InGa5BAs7 in R3m, no. 160, ε_[0001] = -3%, uniaxial; HISS; calculated smallest valence-to-conduction band gap at the same k-point: 0.447 eV; E_strain: 10.84 meV atom⁻¹; uniaxial stress (tension positive): -5.246 GPa
NaYOsH6 in F-43m, no. 216, at a pressure of 8 GPa; HSE06; calculated smallest valence-to-conduction band gap at the same k-point: 4.321 eV
MgAl2S4 in R-3m, no. 166; HSE06+D3(BJ); calculated smallest valence-to-conduction band gap at the same k-point: 3.279 eV [lab value: MgAl2S4 (Pnma): band gap 4.14 eV (single crystal, 300 K, optical energy gap)]
TlTaF6 in R-3m, no. 166; LDA; calculated smallest valence-to-conduction band gap at the same k-point: 4.380 eV
MgSe2 in Pnnm, no. 58, at the lattice parameters of MgTe2; HSE06; calculated smallest valence-to-conduction band gap at the same k-point: 1.736 eV
Mg5S2Te3 in I-4m2, no. 119; HSE06; calculated smallest valence-to-conduction band gap at the same k-point: 3.125 eV
Cd2Zn4S3Se3 in P3m1, no. 156; HSE06; calculated smallest valence-to-conduction band gap at the same k-point: 1.725 eV
CdMgSe2 in P4/mmm, no. 123, at the lattice parameters of CdMgS2; HSE06 (remark: doubtful); calculated smallest valence-to-conduction band gap at the same k-point: 1.818 eV
Li2TlI3 in P-4m2, at 4 GPa; BEEF-vdW; calculated smallest valence-to-conduction band gap at the same k-point: 3.281 eV
SnSe2 in C2221, no. 20; PBEsol+D3(BJ); calculated smallest valence-to-conduction band gap at the same k-point: 0.905 eV [lab value: SnSe2 (CdI2 type, P-3m1): smallest direct gap 1.62 eV (single crystal, 300 K, forbidden direct transitions, optical absorption edge)]
LiPbSeI in R3m, no. 160; r2SCAN+SOC; calculated smallest valence-to-conduction band gap at the same k-point: 1.702 eV
MgNbVO2F8 in Cm, no. 8, ε_[100] = +3.6%, uniaxial; DD-PBE0; calculated smallest valence-to-conduction band gap at the same k-point: 7.665 eV